NdP3O9 (C2221): calculated and measured properties

Volume: calculated: DFT-HSE06 13.62 Å³/atom; r2SCAN+rVV10 13.29 Å³/atom; DFT-r2SCAN 13.5 Å³/atom | expt.: 13.35 Å³/atom (diffraction)